Computed values

orthorhombic NiSi (nickel silicide) [No. 59] / WC / D(E) averaged from about 0.4 eV below to about 0.4 eV above E$_F$: 0.283 states/eV per atom
orthorhombic La-Rh-In compound LaRh$_6$In$_5$ [No. 65] / DFT-r2SCAN / E$_f$: -0.55 eV/atom
Y7AuO12 [P1], middle pair / DFT-PBEsol (remark: doubtful: two programs disagree under PBEsol) / pair interaction energy E$_{int}$ (negative values indicate attraction): -1.668 eV
orthorhombic SnGe$_{11}$ (tin germanide) [No. 25] / GFN1-xTB (tight binding) / D(E) averaged from about 0.4 eV below to about 0.4 eV above E$_F$: 0.069 states/eV per atom
SrAuF4 [I4/mcm], neutral Sr vacancy, 24-atom cell / DFT-HSE06 / D(E) averaged from about 0.4 eV below to about 0.4 eV above E$_F$: 0.440 states/eV per atom
hexagonal Ba-Pt-In compound BaPt$_4$In$_6$ [No. 187] / r2SCAN+SOC / D(E) averaged from about 0.4 eV below to about 0.4 eV above E$_F$: 0.351 states/eV per atom
A15 Nb$_3$Si, platinum substitutional on niobium, 1 in every 24 substituted / r2SCAN+rVV10 / substitution energy: -1.28 eV
tetragonal Ta$_4$CoSi (tantalum cobalt silicide) [No. 124], (101) surface, slab thickness = 7.7 Å / DFT-PBEsol / calculated E$_g$: 0.00 eV
orthorhombic La$_3$Fe$_2$Cu$_2$Si$_4$ (lanthanum iron copper silicide) [No. 71] / r2SCAN+rVV10 / D(E) averaged from about 0.4 eV below to about 0.4 eV above E$_F$: 0.637 states/eV per atom
hexagonal YAuSi (yttrium gold silicide) [No. 189], (10$\bar{1}$0) surface, slab thickness = 6.0 Å / DFT (LDA) / D(E) averaged from about 0.2 eV below to about 0.2 eV above E$_F$: 0.571 states/eV per atom
monoclinic HfO2 [P21/c] / DFT-HSE06 / a-axis lattice constant: 5.127 Å / cell length b: 5.175 Å / c-axis length: 5.301 Å / crystal density: 10.08 g cm⁻³ / avg. NN distance r$_{NN}$: 2.075 Å / angle between the a and c axes of the conventional cell: 99.56 degrees; vs measured: a = 5.117, b = 5.175, c = 5.291 Å (on the paper's own axes), density = 10.3 g/cm³ (monoclinic, powder)
stannite Cu$_2$HgSnSe$_4$, chlorine substitutional on selenium, 1 in every 16 substituted / DFT-HSE06 / calculated widest gap in the density of states around E$_F$: 0.206 eV / calculated E$_{LUMO}$ − E$_{HOMO}$: 0.206 eV / net spin magnetisation per cell: 1 Bohr magnetons / highest spin magnetic moment among all atomic sites: 0.201 Bohr magnetons; vs measured: undoped Cu2HgSnSe4 (tetragonal, I-42m): band gap = 0.17 eV
monoclinic TiVSi$_4$ (titanium vanadium silicide) [No. 12] / DFT-r2SCAN / D(E) averaged from about 0.4 eV below to about 0.4 eV above E$_F$: 0.421 states/eV per atom
MgSiO3 post-perovskite [Cmcm] / DFT-HSE06 / calculated widest gap in the density of states around E$_F$: 7.017 eV / calculated E$_{LUMO}$ − E$_{HOMO}$: 7.017 eV; vs measured: MgSiO3 (enstatite, Pbca): band gap = 8.8 eV (300 K, normal-incidence specular reflectance)
trigonal Ba$_3$YSb$_2$O$_9$ [No. 164], neutral vacancy on the oxygen sublattice (next to 2 Sb), 30-atom supercell, elemental reference states / DFT-r2SCAN (remark: doubtful) / formation energy: 3.05 eV
orthorhombic MoPt$_2$Si$_3$ (molybdenum platinum silicide) [No. 26], neutral platinum-on-silicon antisite defect (next to 4 Mo and 2 Pt), 24-atom supercell, elemental reference states / DFT-r2SCAN / formation energy: 2.55 eV
Ta4WC2N3 [P3m1], neutral N vacancy (site 3 of 3), 40-atom cell, from the pure elements / DFT-r2SCAN / formation energy: 4.57 eV
orthorhombic Cu-Al-Zn-Ga compound Cu$_{10}$AlZn$_3$Ga$_2$ [No. 38] / DFT-PBEsol / E$_f$: -0.12 eV/atom
tetragonal Ta-Rh compound Ta$_4$Rh (110) surface [No. 87], slab thickness = 10.1 Å / DFT-r2SCAN / D(E) averaged from about 0.2 eV below to about 0.2 eV above E$_F$: 1.166 states/eV per atom
Pd-Au-In compound Pd$_2$Au$_3$In$_2$, (100) surface slab, thickness ≈ 9 Å, indices referred to the ordered cell, Ag substituted for the outermost Pd / DFT-PBEsol (remark: doubtful) / D(E) averaged from about 0.2 eV below to about 0.2 eV above E$_F$: 0.384 states/eV per atom
triclinic Na$_2$CaP$_2$O$_7$ [No. 2], germanium substitutional on phosphorus (site 2 of 2), 1 in every 8 substituted / r2SCAN+D3(BJ)-ATM / net spin magnetisation per cell: 1 Bohr magnetons / highest spin magnetic moment among all atomic sites: 0.722 Bohr magnetons
tetragonal ordered CaIn$_{0.5}$Ga$_{0.5}$N [No. 99], neutral hydrogen interstitial, cell size N$_{atoms}$ = 24 / MVS (remark: doubtful) / D(E) averaged from about 0.4 eV below to about 0.4 eV above E$_F$: 0.088 states/eV per atom
MgCuAs (magnesium copper arsenide), (11$\bar{2}$0) surface slab, thickness ≈ 8 Å, indices referred to the ordered cell, Hg substituted for the outermost Mg / DFT-r2SCAN / IP: 4.89 eV
tetragonal ZrPdPtSi$_2$ (zirconium palladium platinum silicide) [No. 119] / GAM (remark: doubtful: it includes the strain energy of another functional's geometry) / mixing enthalpy with respect to I4/mmm ZrPt$_2$Si$_2$ and I4/mmm ZrPd$_2$Si$_2$: -15.27 meV atom⁻¹
monoclinic Ir-Ga compound Ir$_2$Ga$_9$ [No. 7], germanium substitutional on gallium (site 4 of 9), 1 in every 36 substituted / DFT-HSE06 / D(E) averaged from about 0.4 eV below to about 0.4 eV above E$_F$: 0.173 states/eV per atom
monoclinic RuAsSe [No. 4] / DD-r2SCANH / calculated widest gap in the density of states around E$_F$: 1.371 eV / calculated E$_{LUMO}$ − E$_{HOMO}$: 1.371 eV
alpha-cristobalite SiO2 [P41212], Fe substituting for Si, 12.5% Fe / DSH (remark: doubtful) / calculated widest gap in the density of states around E$_F$: 5.260 eV; vs measured: undoped SiO2 (phase not stated): band gap = 9.0 eV (300 K)
TiTaW2 [Imm2], (010) surface, 4.5 Å film / DFT-r2SCAN / avg. NN distance r$_{NN}$: 2.617 Å / z$_{max}$ − z$_{min}$ of the slab's atomic positions: 2.367 Å / shortest interatomic distance: 2.617 Å
monoclinic ordered AgTe$_{0.5}$S$_{1.5}$ (010) surface [No. 9], slab thickness = 17.0 Å / HISS+SOC / conduction band minimum below the vacuum level: 3.33 eV
hexagonal Ti-Ir-Pt compound TiIrPt (10$\bar{1}$0) surface [No. 194], slab thickness = 11.3 Å / optB88-vdW (remark: doubtful: it includes the strain energy of another functional's geometry) / γ$_{surf}$: 2.27 J m⁻²
Mn5Fe, (010) film, about 11 Å thick / DFT (LDA) (remark: doubtful) / electron work function: 5.14 eV
monoclinic Ba$_5$Bi$_2$O$_2$ (barium bismuth oxide) [No. 12], tellurium substitutional on bismuth, 1 in every 8 substituted / DFT-HSE06 / calculated widest gap in the density of states around E$_F$: 1.313 eV / calculated E$_{LUMO}$ − E$_{HOMO}$: 0.000 eV